formula  space group  system  observed  theory  remark  result
PtPd₅Ge₂Si  Pm, monoclinic  -  -  GGA-PBE  -  E_f -0.55 eV per atom
rock-salt YP  Fm-3m  -  volume = 22.69 Å³/atom (diffraction)  PET-OMat-S (machine-learned potential)  -  cell volume per atom 22.8 Å³ per atom
Cu2PdSn  P21/m  -0.5% biaxial strain in the (001) plane  -  r²SCAN  -  longest Pd–neighbour distance in the first coordination sphere 2.874 angstrom; strain along the (001) plane normal 0.618 %
CdHgZn2S4  P3m1  -  -  PBE+D3  -  cell volume per atom 22.3 Å³ per atom
copper(II) fluoride  Pbca, orthorhombic  -  CuF2 (P21/c): formation enthalpy = -539 kJ/mol (298 K)  SevenNet-l3i5 (machine-learned potential)  not the ground state; doubtful: it includes the strain energy of another functional's geometry  E_f -1.53 eV per atom
HfTiRu₂O₈  P2/m, monoclinic  under uniaxial strain of -1.2% in the [100] direction  -  GGA-PBE  -  strain energy 0.570 meV/atom; axial stress under uniaxial loading (tensile positive) -1.302 GPa
zinc germanium nitride  P2₁/c, monoclinic  -0.75% isotropic strain within the (001) plane  -  MACE-MPA-0 (machine-learned potential)  -  strain energy 1.194 meV/atom; average in-plane normal stress (+ tensile, − compressive) -2.064 GPa
B2 CoAl  Pm-3m  -  Debye temperature = 630 K (calorimetric, adiabatic low-temperature calorimetry)  SevenNet-0 (machine-learned potential)  -  longitudinal sound velocity v_l (polycrystalline) 6.910 km/s; transverse sound velocity v_t of the polycrystalline aggregate 3.495 km/s; elastic Debye temperature θ_D 514.8 K
gallium antimonide  -  under uniaxial strain of +3% in the [111] direction  GaSb (F-43m): highest zone-centre phonon = 226 cm⁻¹ (by Raman scattering, on a bulk sample)  PET-OMAD-S (machine-learned potential)  without LO-TO splitting  highest phonon wavenumber at q = 0 (without LO–TO splitting) 211 cm^-1
MnFe₆Co  P4/mmm, tetragonal  -  -  MEAM (force field)  -  elastic stiffness c44 126.2 GPa; VRH Poisson's ratio 0.303; longitudinal sound velocity v_l (polycrystalline) 6.018 km/s; transverse sound velocity v_t of the polycrystalline aggregate 3.198 km/s; elastic Debye temperature θ_D 468.2 K
Au₂InSb  P2₁/m, monoclinic  -  -  MACE-MPA-0 (machine-learned potential)  -  lowest zone-center optical phonon frequency (negative if imaginary) 22.80 cm^-1
ordered In₀.₅Ga₀.₅S  P6̄m2, hexagonal  -  -  PBE+D3(BJ)  doubtful  static dielectric constant 9.4
ordered GaTe₀.₅Se₀.₅  P6̄m2, hexagonal  -  -  PBE+D3(BJ)  without LO-TO splitting  highest phonon wavenumber at q = 0 (without LO–TO splitting) 294 cm^-1
Be₂V₂GeO₇  P4̄2₁m, tetragonal  -  -  r²SCAN  -  total magnetic moment per atom 0.00 μB/atom
SnWO₅  Pmn2₁, orthorhombic  -  -  GGA-PBEsol  doubtful  directionally averaged hole effective mass (harmonic mean) 2.337 mₑ
B-Nb2O5  C2/c  -0.5% uniaxial strain along [100]  unstrained Nb2O5 (C2/c): volume = 11.91 Å³/atom (diffraction)  SevenNet-0 (machine-learned potential)  -  cell volume per atom 12.7 Å³ per atom